First-principles data

Ga2PAs (P3m1) was studied in GGA-PBEsol (remark: without LO-TO splitting), where its highest zone-center phonon equals 350 cm⁻¹.
Within r²SCAN, intermetallic PdCo8 (I4/mmm) (+3% biaxial strain in the (001) plane) is found to have a volume of 11.6 Å³ per atom.
barium strontium gallium silicide (Ba3SrGa4Si4) (P-6m2) (-0.75% uniaxial strain along [0001]) was studied in PET-MAD-S 1.6 (machine-learned potential) (remark: without LO-TO splitting), where its highest zone-center phonon equals 353 cm⁻¹.
hafnium zirconium nitride (HfZrN2) (P63/mmc) was studied in HSE, where its density of states within about 0.2 eV of the Fermi level equals 0.069 states/eV per atom.
Within SOGGA, CaMg3H4N4 (P2) is found to have a static dielectric constant of 9.0.
intermetallic SrIn5 (P6/mmm) was studied in TPSS, where its density of states within about 0.2 eV of the Fermi level equals 0.492 states/eV per atom.
Within GGA-PBEsol, MoV2N (P4/nmm) is found to have an elastic constant C33 of 436.9 GPa, an elastic constant C44 of 70.19 GPa, a Poisson's ratio (Hill average) of 0.322, a longitudinal speed of sound in a polycrystal of 7.344 km/s, a transverse speed of sound in a polycrystal of 3.764 km/s and an elastic Debye temperature of 558.1 K.
Within r²SCAN, intermetallic ScRu2Ga (Fm-3m) is found to have a volume of 14.8 Å³ per atom.
Ge3C (P-3m1) was studied in GFN1-xTB (tight binding), where its volume equals 18.6 Å³ per atom.
Within WC, Zn3Al (Pm-3m) is found to have a volume of 14.2 Å³ per atom.
Within rVV10, TaCdI4 (C2/m) (remark: doubtful: the cells may be in different spin or electronic states, so their differences needn't come from the stated change) is found to have a lowest optical phonon at the zone centre (negative if imaginary) of 38.40 cm⁻¹.
Within mBJ, CaLaNO (R3m) is found to have a calculated band gap of 2.85 eV.
Within HISS+SOC, SnPb2SiO8 (Cmmm) is found to have a calculated band gap of 2.23 eV.
PtS2Cl2 (C2/m) was studied in rVV10, where its volume equals 21.3 Å³ per atom.
Within PET-OMat-S (machine-learned potential), intermetallic MgScCuAg3 (R3m) is found to have a formation energy of -0.13 eV per atom.
hafnium tin oxide (HfSn3O8) (P-4m2) (-0.5% uniaxial strain along [001]) was studied in WC, where its calculated band gap equals 2.22 eV.
Measurements on unstrained AlAs (sphalerite, F-43m) find a thermal conductivity of 84 W/(m K) (300 K). zinc-blende AlAs (F-43m) (+1.5% shear strain between [001] and [110]) was studied in GGA-PBEsol, where its lowest optical phonon at the zone centre (negative if imaginary) equals 351.4 cm⁻¹, its mean lattice thermal conductivity at 300 K equals 74.02 W/(m K) and its mean lattice thermal conductivity at 300 K with a single isotope of each element equals 74.02 W/(m K).
BaSe2S (P-421m) (-2% uniaxial strain along [100]) was studied in HSE, where its calculated band gap equals 1.82 eV.
Within r²SCAN, RbSnInBr2Cl4 (C2) is found to have a volume of 35.1 Å³ per atom.
In the lab, MgSiP2 (I-42d) shows a volume of 20.65 Å³/atom (diffraction). magnesium silicon phosphide (Cm) was studied in PET-MAD-S 1.6 (machine-learned potential), where its volume equals 21.1 Å³ per atom.
Within DFT-LDA, In2BP3 (I-4m2) (-1.5% biaxial strain in the (001) plane) is found to have a volume of 19.3 Å³ per atom.
intermetallic IrIn6 (P4/mmm) (-1% biaxial strain in the (001) plane) was studied in HSE, where its volume equals 23.8 Å³ per atom.
Within SevenNet-l3i5 (machine-learned potential), intermetallic VNi (P21/m) (remark: without LO-TO splitting) is found to have a highest zone-center phonon of 278 cm⁻¹.
Measurements on PtO2 (P-3m1) find a band gap of 1.3 eV (film, optical). platinum(IV) oxide (R-3m) was studied in rVV10, where its calculated band gap equals 1.08 eV.
Within GGA-PBEsol, zinc titanium nitride (P3m1) (remark: without LO-TO splitting) is found to have a highest zone-center phonon of 700 cm⁻¹.
aluminium telluride (Imm2) was studied in GGA-PBEsol, where its shear modulus (Hill average) equals 16.68 GPa, its Young's modulus (Hill average) equals 41.34 GPa, its Poisson's ratio (Hill average) equals 0.239, its longitudinal speed of sound in a polycrystal equals 3.240 km/s and its transverse speed of sound in a polycrystal equals 1.897 km/s.
Within r²SCAN, lead tin sulfide (Pb3SnS4) (R-3m) (+2.4% biaxial strain in the (0001) plane) is found to have a volume of 26.7 Å³ per atom.
Within rev-vdW-DF2, lanthanum iron germanide (LaFeGe3) (I4mm) is found to have a density of states within about 0.2 eV of the Fermi level of 0.507 states/eV per atom.
Within r2SCAN+D4, cadmium mercury zinc sulfide (CdHgZn5S7) (R3m) is found to have a calculated band gap of 1.39 eV.
In2AlPSb2 (P3m1) was studied in GGA-PBEsol (remark: without LO-TO splitting), where its highest zone-center phonon equals 407 cm⁻¹.
Within GGA-PBEsol, calcium cobalt oxide (CaCo2O6) (P-31m) is found to have a density of states within about 0.2 eV of the Fermi level of 0.550 states/eV per atom, a spin polarisation near the Fermi level of -93.83 %, a shear modulus (Hill average) of 52.61 GPa, a Young's modulus (Hill average) of 137.7 GPa, an elastic constant C11 of 244.3 GPa and an elastic constant C12 of 116.4 GPa.
Within HISS, iron cobalt boride (Fe3CoB2) (Fmm2) is found to have a calculated band gap of 0.00 eV.